Tc3Ni intermetallic (No. 194) was studied in r²SCAN, where its energy of formation equals -0.1 eV per atom.
Within r2SCAN+rVV10, KAgSe (P4/nmm) is found to have an energy of formation of -0.8 eV per atom.
Within r2SCAN+U, Ag3Fe4O8 (silver iron oxide) (No. 12) is found to have an energy of formation of -1.1 eV per atom.
Within r²SCAN, KAgFeSe2 (I-4m2) is found to have a calculated band gap of 0.5 eV.
RbMgCl3 (P63/mmc) was studied in HSE06, where its calculated band gap equals 6.5 eV.
Within r²SCAN, LiSc2AuSn2 intermetallic (No. 122) is found to have a bulk modulus of 73 GPa.
Within r²SCAN, Sr2CaNpN4 (strontium calcium neptunium nitride) (No. 42) is found to have a calculated band gap of 1.4 eV.
tungsten dioxydifluoride (No. 160) was studied in r2SCAN+rVV10, where its volume equals 16 Å³ per atom.
Within r²SCAN, Hf3Cu2AuIn3 intermetallic (No. 119) is found to have an energy of formation of -0.3 eV per atom.
Within r²SCAN, Mn5Rh7Te2 (manganese rhodium telluride) (No. 166) is found to have a volume of 15 Å³ per atom.
NaLaEuH6 (sodium lanthanum europium hydride) (No. 143) was studied in r²SCAN, where its mass that the first step gives off as H2 equals 0.16 %.
Within r2SCAN+rVV10, GeReF8 (No. 38) is found to have an energy of formation of -2.3 eV per atom.
ThIr3B2 (thorium iridium boride) (No. 191) was studied in r²SCAN, where its largest atomic moment equals 0.11 μB, its magnetisation equals 0.03 T and its size of the spin polarisation at Fermi level equals 11 %.
Within r²SCAN, Pt8In2B (platinum indium boride) (No. 123) is found to have an energy of formation of -0.3 eV per atom.
Within PBE, NiWN2 (P-6m2) is found to have an energy of formation of -0.1 eV per atom.
Within r²SCAN, CoTeSe (No. 14) is found to have a volume of 20 Å³ per atom.
Within r2SCAN+rVV10, AlMnSb2O6 (No. 1) is found to have a bulk modulus of 45 GPa.
Nd4N2S3 (Pnnm) was studied in PBE (remark: 4f moments left out), where its net moment equals 0.0 μB per atom.
K2CuBi (Cmcm) was studied in r2SCAN+rVV10, where its net moment equals 0.0 μB per atom.
MnFePt2 intermetallic (No. 123) was studied in r²SCAN, where its volume equals 14 Å³ per atom.
Within r²SCAN, CsZn2AlTe4 (cesium zinc aluminum telluride) (No. 3) is found to have a net moment of 0.0 μB per atom.
Within HSE06, lanthanum orthotantalate (No. 11) is found to have an energy of formation of -3.2 eV per atom.
Within r²SCAN, FeBe intermetallic (No. 123) is found to have a largest atomic moment of 2.38 μB, a size of the spin polarisation at Fermi level of 48 % and a lead of parallel spins over the best other order of 58 meV per magnetic atom.
B2 LuZn (Pm-3m) was studied in r²SCAN, where its energy of formation equals -0.4 eV per atom.
As measured, Rb2HfF6 (P-3m1) has a volume of 17.43 Å³/atom (diffraction). Within HSE06, rubidium hexafluorohafnate(IV) (No. 164) is found to have a volume of 18 Å³ per atom.
CaTi2N2Cl4 (C2/m) was studied in r2SCAN+rVV10, where its density equals 2.66 g/cm³, its energy above competing phases equals 180 meV/atom and its cohesive energy equals 5.00 eV/atom.
Within r²SCAN, Nb5Ge3C (No. 193) is found to have a density of 8.37 g/cm³, an energy above competing phases of -10 meV/atom, a cohesive energy of 6.32 eV/atom and a states at Fermi level of 0.39 per eV per atom.
PbTi2O6 (lead titanium oxide) (No. 162) was studied in HSEsol, where its calculated least direct gap equals 3.06 eV, its calculated band gap with spin-orbit coupling equals 2.65 eV, its density equals 6.68 g/cm³ and its energy above competing phases equals 24 meV/atom.
Within PBE0, KMg(CO3)(HCO3)·H2O (No. 4) is found to have a net moment of 0.0 μB per atom.
KMg2AlSe4 (potassium magnesium aluminum selenide) (No. 121) was studied in r2SCAN+rVV10, where its volume equals 26 Å³ per atom.
U2W3Si4 (uranium tungsten silicide) (No. 14) was studied in r²SCAN, where its volume equals 17 Å³ per atom.
NiInF6 (P-1) was studied in r2SCAN+U, where its density equals 4.83 g/cm³ and its energy above competing phases equals 23 meV/atom.